First-principles data

r²SCAN gives Li4Cs4PoTe3 (I4mm) a lattice constant a of 7.207 Å, a lattice constant c of 16.73 Å, a density of 4.400 g/cm³ and a mean distance to the nearest neighbour of 3.219 Å.

r²SCAN predicts that Ga2Zn3CdAg2S8 (P1) has a lattice constant a of 6.422 Å, a lattice constant b of 6.683 Å, a lattice constant c of 7.917 Å, a density of 4.498 g/cm³, a mean distance to the nearest neighbour of 2.336 Å and a mean distance from Ga to its 4 nearest neighbours of 2.283 Å.

r²SCAN predicts that Ag2CuSr3As3 (R32) (at 4 GPa) has a lattice constant a of 7.498 Å, a lattice constant c of 12.70 Å, a density of 6.179 g/cm³, a mean distance to the nearest neighbour of 2.697 Å, a shortest distance from Ag to its first shell of neighbours of 2.566 Å and a longest distance from Ag to its first shell of neighbours of 2.566 Å.

r²SCAN predicts that Ga2V2Y (I4/mmm) (at 5 GPa) has a lattice constant a of 3.771 Å, a lattice constant c of 11.82 Å, a density of 6.524 g/cm³, a mean distance to the nearest neighbour of 2.603 Å, a shortest distance from Ga to its first shell of neighbours of 2.491 Å and a longest distance from Ga to its first shell of neighbours of 2.545 Å.

r2SCAN+rVV10 predicts that ordered GeSe0.5S0.5 (Pmc2_1) has a lattice constant a of 3.706 Å, a lattice constant b of 4.494 Å, a lattice constant c of 10.75 Å, a density of 4.751 g/cm³ and a mean distance to the nearest neighbour of 2.455 Å.

r²SCAN gives TiLu2MgO6 (R-3) a lattice constant a of 5.437 Å, a lattice constant c of 13.37 Å, a density of 7.538 g/cm³ and a mean distance to the nearest neighbour of 2.008 Å.

r²SCAN gives CdCu2GeS2Se2 (C2) a lattice constant a of 12.09 Å, a lattice constant b of 5.627 Å, a lattice constant c of 5.640 Å, a density of 5.190 g/cm³, a mean distance to the nearest neighbour of 2.336 Å and a β of the conventional cell of 117.0 °.

r²SCAN predicts that ZnCu2GeTe3S (Cm) (+1.2% uniaxial strain along [010]) has a lattice constant a of 8.230 Å, a lattice constant b of 8.402 Å, a lattice constant c of 7.055 Å, a density of 5.662 g/cm³, a mean distance to the nearest neighbour of 2.408 Å and a shortest distance from S to its first shell of neighbours of 2.275 Å.

r²SCAN gives In2Ga3NAs4 (R3m) (+1% biaxial strain in the (0001) plane) a lattice constant a of 4.015 Å, a lattice constant c of 48.60 Å, a density of 5.524 g/cm³, a mean distance to the nearest neighbour of 2.350 Å, a shortest distance from In to its first shell of neighbours of 2.382 Å and a longest distance from In to its first shell of neighbours of 2.651 Å.

r²SCAN predicts that La2Fe2O3S2 (I4/mmm) has a lattice constant a of 4.028 Å, a lattice constant c of 18.01 Å, a density of 5.701 g/cm³ and a mean distance to the nearest neighbour of 2.303 Å. Measurements on it find a = 4.044, c = 17.895 Å (body-centred tetragonal layered oxychalcogenide, 300 K, neutron powder diffraction).

r²SCAN predicts that HfCu2MgTe4 (I-42m) (-1% biaxial strain in the (001) plane) has a lattice constant a of 6.169 Å, a lattice constant c of 12.47 Å, a density of 5.880 g/cm³, a mean distance to the nearest neighbour of 2.642 Å, a shortest distance from Hf to its first shell of neighbours of 2.740 Å and a longest distance from Hf to its first shell of neighbours of 2.740 Å.

HSE06 gives HfSiC2 (Pmc2_1) (-2.4% biaxial strain in the (001) plane) a lattice constant a of 3.259 Å, a lattice constant b of 6.014 Å, a lattice constant c of 5.047 Å, a density of 7.743 g/cm³, a mean distance to the nearest neighbour of 1.927 Å and a shortest distance from C to its first shell of neighbours of 1.843 Å.

PBEsol gives CuBSSe (Cc) a lattice constant a of 7.216 Å, a lattice constant b of 7.214 Å, a lattice constant c of 5.817 Å, a density of 5.089 g/cm³, a mean distance to the nearest neighbour of 2.047 Å and a β of the conventional cell of 127.0 °.

r²SCAN predicts that AlN (F-43m) (+0.75% uniaxial strain along [111]) has a lattice constant a of 4.375 Å, a density of 3.251 g/cm³, a mean distance to the nearest neighbour of 1.893 Å, a shortest distance from Al to its first shell of neighbours of 1.893 Å, a longest distance from Al to its first shell of neighbours of 1.900 Å and a mean transverse strain of -0.103 %. Experiment gives unstrained AlN (wurtzite, P63mc) a density of 3.26 g/cm³ (300 K). Experiment gives unstrained AlN (zincblende, F-43m) a = 4.373 Å.

PBEsol predicts that TiMgF6 (C2/m) (remark: doubtful) has a lattice constant a of 9.429 Å and a lattice constant c of 5.444 Å.

r²SCAN predicts that Sr2GeO4 (I4/mmm) has a lattice constant a of 3.835 Å, a lattice constant c of 12.35 Å, a density of 5.703 g/cm³, a mean distance to the nearest neighbour of 2.074 Å, a shortest distance from Ge to its first shell of neighbours of 1.897 Å and a longest distance from Ge to its first shell of neighbours of 1.917 Å.

r²SCAN gives TiO2-II (+2.4% uniaxial strain along [010]) a lattice constant a of 4.504 Å, a lattice constant b of 5.646 Å, a lattice constant c of 4.871 Å, a density of 4.283 g/cm³, a mean distance to the nearest neighbour of 1.867 Å and a shortest distance from Ti to its first shell of neighbours of 1.867 Å. Experimentally, TiO2 (Pbcn) has a = 4.531, b = 5.501, c = 4.906 Å (powder, on the paper's own axes). Experimentally, unstrained TiO2 (columbite TiO2-II, Pbcn) has a density of 4.33 g/cm³.

HSE06 gives Sc2GaAlN4 (P4/mmm) a lattice constant a of 3.068 Å, a lattice constant c of 8.709 Å, a density of 4.915 g/cm³, a mean distance to the nearest neighbour of 2.137 Å, a shortest distance from N to its first shell of neighbours of 2.106 Å and a longest distance from N to its first shell of neighbours of 2.248 Å.

r²SCAN predicts that Ga2In2AsP3 (R3m) has a lattice constant a of 4.040 Å, a lattice constant c of 40.47 Å, a density of 4.677 g/cm³, a mean distance to the nearest neighbour of 2.387 Å, a shortest distance from P to its first shell of neighbours of 2.193 Å and a longest distance from P to its first shell of neighbours of 2.464 Å.

HSE06 gives ZnCd5SeS3Te2 (Cm) (-2% biaxial strain in the (010) plane) a lattice constant a of 15.55 Å, a lattice constant b of 4.394 Å, a lattice constant c of 10.03 Å, a density of 5.309 g/cm³, a mean distance to the nearest neighbour of 2.531 Å and a shortest distance from Cd to its first shell of neighbours of 2.523 Å.

r2SCAN+D3(BJ) predicts that AsSeI (P21/m) has a lattice constant a of 6.805 Å, a lattice constant b of 3.911 Å, a lattice constant c of 6.871 Å, a density of 5.106 g/cm³, a mean distance to the nearest neighbour of 2.645 Å and a mean distance from I to its 3 nearest neighbours of 3.067 Å.

r2SCAN+D3(BJ) gives BiIn (P4/nmm) a lattice constant a of 4.843 Å, a lattice constant c of 5.211 Å, a density of 8.796 g/cm³ and a mean distance to the nearest neighbour of 3.077 Å. Experimentally, BiIn (P4/nmm) has a = 5, c = 4.77 Å (PH4I type (B10)).

r²SCAN gives In3Pd2 (P-3m1) (-0.8% biaxial strain in the (0001) plane) (remark: doubtful: the k-mesh, or the interpolation on it, may be too coarse) a lattice constant a of 4.512 Å, a lattice constant c of 5.612 Å, a shortest distance from In to its first shell of neighbours of 2.740 Å and a strain normal to the (0001) plane of 0.675 %. Measurements on unstrained In3Pd2 (P-3m1) find a = 4.537, c = 5.508 Å.

r²SCAN gives VPt (P4/nmm) a lattice constant a of 3.171 Å, a density of 14.14 g/cm³, a mean distance to the nearest neighbour of 2.558 Å and a mean distance from V to its 10 nearest neighbours of 2.686 Å.